Calculated properties

With HSE06 hybrid DFT, we obtain for La2AsS in P4/mmm an average DOS within approximately ±0.2 eV of the Fermi level of 0.283 states/eV per atom and a mean carrier speed at the Fermi energy of 8.760 10⁵ m/s.
With r2SCAN meta-GGA, we obtain for Sr2PbO4-type Cd2SnO4 (under biaxial strain of +1.2% in the (100) plane) a strain-induced change in total energy of 2.725 meV per atom and an average in-plane stress (tensile positive) of 2.826 GPa.
With r2SCAN meta-GGA, we obtain for tetragonal Co2PtPdSi2 in No. 99 (+1.5% [110] uniaxial strain) a mean transverse normal strain of -0.407 %.
Calculations on WO2 in Fm-3m (at 15 GPa) with mBEEF yield a volume of 9.4 Å3/atom. Experimentally, WO2 (P21/c) at ambient pressure has a volume of 11.09 Å³/atom (diffraction).
With DFT (PBEsol), we obtain for TaPtCu4 in F-43m a volume of 12.6 Å3/atom.
Calculations on CrB-type MoB (under biaxial strain of -0.5% in the (010) plane) with PET-OMat-S (machine-learned potential) yield a strain-induced change in total energy of 0.902 meV per atom and an average in-plane stress (tensile positive) of -2.694 GPa.
With PET-MAD-S 1.6 (machine-learned potential), we obtain for K4HClBr2 in P2/m a ΔEf of -1.66 eV atom⁻¹.
With r2SCAN meta-GGA, we obtain for trigonal HfTiSe2Te2 in No. 156 an average DOS within approximately ±0.2 eV of the Fermi level of 0.268 states/eV per atom.